Compound	Space group	Case	Theory	Remark	Result	experiment
Al5InSb4As2	#8	-	PET-OMat-S (machine-learned potential)	-	volume 29 A^3/atom	-
ZrPtS4	#10	-2% biaxial strain in the (100) plane	GW (G0W0@PBEsol)	-	calculated E_g^dir 1.288 eV	-
zinc-blende BP	F-43m	+2.4% biaxial strain in the (001) plane	PET-MAD-S 1.6 (machine-learned potential)	-	elastic strain energy 14.65 meV per atom; direction-averaged in-plane stress σ_ip (positive for tension) 8.198 GPa	-
rutile-type SiO2	-	+6.75% shear strain between [001] and [110]	GW (G0W0@LDA)	-	calculated E_g^dir 8.137 eV	unstrained SiO2 (P42/mnm): optical gap 8.75 eV (single crystal, 290 K, optical absorption threshold)
monoclinic AlNbO4	-	-3% biaxial strain in the (001) plane	LDA	-	calculated band gap 3.5 eV	-
Na2Ag3Cl5	#12	-1% biaxial strain in the (100) plane	SevenNet-l3i5 (machine-learned potential)	-	volume 22 A^3/atom	-
WPtSe4	#10	at 1 GPa	rVV10	-	volume 22 A^3/atom	-
NiTeSe	P3m1	-1% uniaxial strain along [0001]	PBE	-	calculated band gap 0.0 eV	-
PbSnO2Te	#107	-	r2SCAN	doubtful: it includes the strain energy of another functional's geometry	formation enthalpy -1.0 eV atom⁻¹	-
VWSe2Te2	#156	on the lattice of NbWSe2Te2	r2SCAN	-	near-Fermi-level density of states (DOS, window half-width ≈ 0.4 eV) 0.199 states/eV per atom; spin polarization P close to the Fermi level -11.95 %; largest local spin magnetic moment μ_spin 1.058 μ_B	-
InGaNAs	R3m	+1.5% shear strain between [0001] and [1-100]	LAK	-	calculated band gap 0.0 eV	-
Y4As2Se3	#187	-	PBEsol	without LO-TO splitting	highest-frequency Γ mode without LO–TO splitting 247 cm-1	-
MnRhGe	#189	-2% uniaxial strain along [1-100]	SevenNet-l3i5 (machine-learned potential)	-	volume 15 A^3/atom	unstrained MnRhGe (Ima2): volume 14.71 Å³/atom (diffraction)
AuAlCl4	#12	-	LDA	-	directionally averaged hole effective mass (harmonic mean) 2.555 mₑ	-
Ni2GeSi	#4	-1.6% biaxial strain in the (001) plane	PBEsol	-	near-Fermi-level density of states (DOS, window half-width ≈ 0.2 eV) 0.372 states/eV per atom; elastic strain energy 2.781 meV per atom; direction-averaged in-plane stress σ_ip (positive for tension) -2.203 GPa	-
Ga2AlAs3	#115	+3% biaxial strain in the (110) plane	TPSS	-	calculated E_g^dir 0.591 eV	-
Sn2SSe	#166	-1% biaxial strain in the (11-20) plane	PBE	without LO-TO splitting	highest-frequency Γ mode without LO–TO splitting 183 cm-1	-
BAl3P2As2	#25	-	PBEsol	-	calculated band gap 0.6 eV	-
NaLaRu2O6	P4/mmm	-	MACE-MPA-0 (machine-learned potential)	-	K_0 172 GPa	-
CsLaP2O7	#123	-	r2SCAN	-	ρ 5.440 g cm⁻³; avg. NN distance r_NN 1.896 Å; lattice constant a 3.389 Å; c-axis length 11.84 Å; average of the 5 shortest interatomic distances from the P site 1.715 Å	-
LaTaO4	#119	+1% uniaxial strain along [110], other dimensions held	optB88-vdW	-	elastic strain energy 1.079 meV per atom; uniaxial stress (+ tensile, − compressive) 2.046 GPa	-
MgSn5O6	#6	at 2.5 GPa	r2SCAN+D3(BJ)	-	lattice constant a 5.640 Å; b-axis length 3.159 Å; c-axis length 11.59 Å; ρ 5.849 g cm⁻³; avg. NN distance r_NN 2.064 Å	-
Mo8Se3Te	#156	-	PBE+D3(BJ)	-	near-Fermi-level density of states (DOS, window half-width ≈ 0.4 eV) 0.796 states/eV per atom	-
HfMo2N3	#12	+2.4% biaxial strain in the (010) plane, other dimensions held	PBEsol	-	near-Fermi-level density of states (DOS, window half-width ≈ 0.4 eV) 0.375 states/eV per atom; elastic strain energy 29.79 meV per atom; direction-averaged in-plane stress σ_ip (positive for tension) 18.02 GPa	-
GeSe	-	sheet	PBE	-	lattice constant a 3.975 Å; b-axis length 4.259 Å; avg. NN distance r_NN 2.539 Å; thickness between the outermost atoms 2.609 Å	-
ZrHfO4	#115	+1.2% uniaxial strain along [110]	PET-OMat-S (machine-learned potential)	-	volume 11 A^3/atom	-
Nb2W5	#12	-	MACE-MPA-0 (machine-learned potential)	-	shear modulus (VRH average) 120.1 GPa; Young's modulus E in the Hill approximation 320.6 GPa; Poisson's ratio (Voigt–Reuss–Hill average) 0.335; polycrystalline longitudinal elastic wave velocity v_l 5.530 km s⁻¹; polycrystalline transverse sound velocity 2.758 km s⁻¹; θ_D from the mean sound velocity 361.1 K	-
InPS4	#82	+1.5% biaxial strain in the (100) plane	HSE06@PBE	-	calculated band gap 3.4 eV	unstrained InPS4 (I-4): band gap 3.44 eV
rutile ZnF2	-	+3% uniaxial strain along [001], other dimensions held	PBE	-	avg. NN distance r_NN 2.066 Å; minimum first-shell distance around F 2.066 Å; longest F–neighbour distance in the first coordination sphere 2.105 Å	-
BaSrTi2O6	#123	-	PBE	-	lattice constant a 3.988 Å; c-axis length 7.972 Å; ρ 5.456 g cm⁻³; avg. NN distance r_NN 2.146 Å; minimum first-shell distance around Ba 2.820 Å; longest Ba–neighbour distance in the first coordination sphere 2.868 Å	-
SrO2	#225	at 4 GPa	r2SCAN	doubtful: a missing or small moment may come from starting with too little spin, or none	near-Fermi-level density of states (DOS, window half-width ≈ 0.2 eV) 2.495 states/eV per atom; Fermi-surface average of v_F 1.584 10⁵ m/s; enthalpy relative to the I4/mmm phase 975.6 meV per atom	-
TiAlAs	#43	-	r2SCAN	-	near-Fermi-level density of states (DOS, window half-width ≈ 0.2 eV) 0.321 states/eV per atom	-